When Rb2LiInCl6 (P4/mmm) (on the lattice of Cs2LiInCl6) is calculated with PBEsol, the mean nearest-neighbour distance is 2.672 angstrom and the ⟨d⟩ from the Rb site to its 4 NNs is 3.312 angstrom. We ran PBEsol on KCdF3 (Pm-3m) (lattice parameters set to KMnF3 values) and found that its mean nearest-neighbour distance is 2.254 angstrom and its ⟨d⟩ from the Cd site to its 6 NNs is 2.082 angstrom. We ran MACE-MPA-0 (machine-learned potential) on ScAlO3 perovskite (Pnma) (+3% uniaxial strain along [001]) and found that its energy difference ΔE with respect to the unstrained lattice is 7.790 meV atom⁻¹ and its stress along the uniaxial loading direction (positive for tension) is 8.813 GPa. When W4SeTe7 (P3m1) (under uniaxial strain of -2% in the [1-100] direction) is calculated with rev-vdW-DF2, the energy difference ΔE with respect to the unstrained lattice is 4.379 meV atom⁻¹ and the stress along the uniaxial loading direction (positive for tension) is -2.839 GPa. We ran optB88-vdW on BAl3P2As2 (P3m1) and found that its atomic volume is 20 Å³ per atom. When SnGeSeTe (Pmn21) (-1% uniaxial strain along [001]) is calculated with rev-vdW-DF2, the energy difference ΔE with respect to the unstrained lattice is 0.226 meV atom⁻¹ and the stress along the uniaxial loading direction (positive for tension) is -0.228 GPa. When Li2O (Pn-3m) is calculated with PBE, the atomic volume is 12 Å³ per atom. Experiment gives Li2O (Fm-3m) a volume of 8.19 Å³/atom (diffraction). When Hf2ZrTiN4 (Cmmm) is calculated with PBEsol, the density of states N(E) averaged over approximately E_F ± 0.2 eV is 0.350 states/eV per atom. When Si7Ge (P-43m) is calculated with GFN1-xTB (tight binding), the atomic volume is 22 Å³ per atom. We ran LDA on Ag2BaSnS4 (C2/m) (remark: doubtful) and found that its density of states N(E) averaged over approximately E_F ± 0.2 eV is 0.322 states/eV per atom. When Co6Pd (C2/m) ((100)-plane biaxial strain: -2%) is calculated with PBEsol, the calculated band gap is 0.0 eV. We ran rev-vdW-DF2 on FeSe (P4/nmm) (remark: doubtful) and found that its atomic volume is 18 Å³ per atom. Measurements on it find a volume of 19.66 Å³/atom (295 K, diffraction).